Calculations on AsHgInSe (R3m, #160) with DFT (PBE) yield a V/N of 30.1 Å³/atom. Calculations on Al6C3N2 (R-3m, #166) with hybrid DFT (HSE06) yield a V/N of 11.2 Å³/atom. Experiment gives it a volume of 11.08 Å³/atom (diffraction). With DFT (PBE), we obtain for CsCaAl4Ge4 (P4/mmm) a V/N of 24.3 Å³/atom. With DFT (r2SCAN), we obtain for BNi3 (Pnma, #62) a V/N of 9.1 Å³/atom. Experimentally, it has a volume of 9.48 Å³/atom (293 K, diffraction). With r²SCAN+D4, we obtain for O7STe2 (Pmn21, #31) a V/N of 14.4 Å³/atom. In experiments on it, the volume is 14.33 Å³/atom (diffraction). Calculations on B4ErNi (Pbam, #55) with DFT (r2SCAN) yield a V/N of 9.4 Å³/atom. In experiments on B4ErNi (I4/mmm), the volume is 9.97 Å³/atom (diffraction). With HSE06+D3, we obtain for GaInS2Se (Cmc21, #36) a V/N of 22.5 Å³/atom. With DFT (r2SCAN), we obtain for RbNaCO3 (P63/mmc) a V/N of 13.9 Å³/atom. With DFT (PBE), we obtain for zinc blende CdTe a V/N of 36.2 Å³/atom. As measured, it has a volume of 34.01 Å³/atom (diffraction). With DFT (r2SCAN), we obtain for Hf5N4Sn2 (P-3m1, #164) a V/N of 15.3 Å³/atom. With r²SCAN+rVV10, we obtain for ordered Mg0.8Hg0.2Cl2 (R-3m, #166) a V/N of 22.8 Å³/atom. Calculations on INbO6 (R-3, #148) with r²SCAN+rVV10 yield a V/N of 12.1 Å³/atom. Calculations on BiErO3 (Pnma, #62) with DFT (r2SCAN) yield a V/N of 15.3 Å³/atom. With DFT (r2SCAN), we obtain for As3Cu3La2 (P6322, #182) a V/N of 23.1 Å³/atom. With DFT (r2SCAN), we obtain for InNi2Y2 (Cmmm, #65) a V/N of 20.3 Å³/atom. Calculations on NiInSn (R-3m) with DFT (r2SCAN) yield a V/N of 19.6 Å³/atom. Calculations on ThO (P4/nmm) with r²SCAN+rVV10 yield a V/N of 22.9 Å³/atom. Calculations on Ni2Th2CmN5 (Immm, #71) with DFT (r2SCAN) yield a V/N of 13.4 Å³/atom. With r²SCAN+rVV10, we obtain for Cl7Nb3 (I4/m, #87) a V/N of 22.2 Å³/atom. Experimentally, Cl7Nb3 (Cmce) has a volume of 22.77 Å³/atom (diffraction). Calculations on N2ScTa (P63/mmc, #194) with DFT (r2SCAN) yield a V/N of 10.7 Å³/atom. With DFT (r2SCAN), we obtain for IRu2Y2 (P-6m2, #187) a V/N of 26.5 Å³/atom. With DFT (r2SCAN), we obtain for rock-salt YS (Fm-3m) a V/N of 21.1 Å³/atom. Experiment gives it a volume of 20.65 Å³/atom (diffraction). With DFT (PBEsol), we obtain for CuSr (P63/mmc, #194) a V/N of 29.9 Å³/atom. Calculations on fcc Rh with DFT (PBE) yield a V/N of 14.0 Å³/atom. As measured, Rh (Fm-3m) has a volume of 13.75 Å³/atom (diffraction).